When a neutral S vacancy (site 3 of 3) in Cu2MnGeS4 (Pmn21) (32-atom cell) is calculated with PBEsol, the net magnetic moment of the simulation cell (spin only) is 20 Bohr magnetons and the max. atomic spin moment m_s is 4.077 Bohr magnetons. When Cs2AuCdO(010) (P21/m) (film 7.3 angstroms in thickness) is calculated with r2SCAN, the DOS within ~0.2 eV of E_F is 0.358 states/eV per atom. When SrPtGa (P63/mmc) is calculated with HSE06, the DOS within ~0.4 eV of E_F is 0.489 states/eV per atom. We ran optPBE-vdW on Pt substituting for Ti in TiS3 (P21/m) (1 in 8) and found that its computed largest gap near E_F is 0.594 eV and its computed energy separation between the highest filled and lowest empty states is 0.594 eV. Experimentally, TiS3 (P21/m) has an optical gap of 1.07 eV (at an unstated temperature, from the photocurrent's spectrum, on interconnected ribbons). When P incorporated on the B sublattice in Pd2B (Pnnm) (substituted fraction x = 1/8) is calculated with r2SCAN, the a is 4.575 Å, the lattice parameter b is 5.367 Å, the c lattice constant is 3.204 Å, the mean dopant-site bond length (CN = 6) is 2.267 Å and the relative change in volume per atom is 3.322 %. When CoPt2Ni2 (I4mm) is calculated with EV93, the DOS within ~0.4 eV of E_F is 1.233 states/eV per atom, the spin polarization near E_F is -56.94 % and the max. atomic spin moment m_s is 1.892 Bohr magnetons. When the (0001) surface of VCo3 (P63/mmc) (12.0 Å film) is calculated with PBEsol (remark: doubtful), the vacuum work function is 5.17 eV. When a neutral Cu interstitial in AgTlS (Pnma) (relative to the pure elements, supercell of 24 atoms) is calculated with SevenNet-l3i5 (machine-learned potential) (remark: doubtful: it relaxed to a cell whose proportions differ from the given one's by over 8%), the defect formation energy is 0.41 eV. We ran HISS on the (11-20) surface of CsGaBiH (P3m1) (11.3 Å film) and found that its conduction band minimum below the vacuum level is 2.27 eV. We ran HSE06 on the (100) surface of YRuZn2 (I4/mmm) (4.0 Å film) (remark: doubtful) and found that its DOS within ~0.2 eV of E_F is 0.625 states/eV per atom. We ran r2SCAN+rVV10 on Ru2Al3(110) (I4/mmm) (film 6.5 angstroms in thickness) (remark: doubtful: it includes the strain energy of another functional's geometry) and found that its specific surface energy is 2.45 J m⁻². We ran r2SCAN+rVV10 on Rh incorporated on the Ge sublattice in α-cristobalite germanium(IV) oxide (P41212) (substituted fraction x = 1/8) and found that its net magnetic moment of the simulation cell (spin only) is 1 Bohr magnetons and its max. atomic spin moment m_s is 0.659 Bohr magnetons. We ran HISS on a (100) film of Co3PtPd2 (about 11 Å thick (on the ordered crystal's own axes), with Cu for the outermost Pd) and found that its DOS within ~0.2 eV of E_F is 0.247 states/eV per atom, its spin polarization near E_F is -15.53 % and its max. atomic spin moment m_s is 2.390 Bohr magnetons. When a sheet of Hf3Se2 (I4/mmm) (3 layers thick) is calculated with optB88-vdW, the vacuum work function is 4.26 eV. We ran AM05 on Zr incorporated on the Ca sublattice in cubic inverse perovskite Ca3GeO (substituted fraction x = 1/21) (remark: doubtful: it includes the strain energy of another functional's geometry) and found that its substitution energy E_sub is 2.03 eV. When Li incorporated on the Cu sublattice (site 2 of 3) in CoNi3Cu4 (P4mm) (substituted fraction x = 1/16) is calculated with r2SCAN, the substitution energy E_sub is 0.01 eV. We ran r2SCAN on Si incorporated on the P sublattice (site 3 of 5) in In4Al2P5As (Cm) (substituted fraction x = 1/15) and found that its a is 17.91 Å, its lattice parameter b is 4.099 Å, its c lattice constant is 8.215 Å, its mean dopant-site bond length (CN = 4) is 2.510 Å and its relative change in volume per atom is 0.540 %. We ran r2SCAN on P incorporated on the Se sublattice (site 2 of 2) in ordered BaS0.2Se0.8 (Immm) (substituted fraction x = 1/20) and found that its a is 4.667 Å, its lattice parameter b is 6.599 Å, its c lattice constant is 23.37 Å, its mean dopant-site bond length (CN = 6) is 3.319 Å and its relative change in volume per atom is -0.009 %. We ran r2SCAN on MgLa4Cu (P4/mmm) and found that its DOS within ~0.4 eV of E_F is 1.242 states/eV per atom. When AuBi2Sb(10-10) (R-3m) (film 5.0 angstroms in thickness) is calculated with r2SCAN, the specific surface energy is 0.27 J m⁻². We ran HSE06 on Ca incorporated on the La sublattice in LaZnSbS (R-3m) (substituted fraction x = 1/8) (remark: doubtful: it includes the strain energy of another functional's geometry) and found that its substitution energy E_sub is 1.61 eV. We ran r2SCAN on a neutral Rh antisite on the Sb site (5-fold site) in La2YRh4Sb3 (P-4m2) (supercell of 30 atoms) and found that its DOS within ~0.4 eV of E_F is 0.649 states/eV per atom. We ran HSE06 on Ge substituting for Ga (site 1 of 3) in In3Ga3P5As (Pm) (1 in 6) (remark: doubtful: it includes the strain energy of another functional's geometry) and found that its substitution energy E_sub is 1.69 eV. When Ba2GaAsP (Pmmn) is calculated with HSE06, the DOS within ~0.2 eV of E_F is 0.279 states/eV per atom.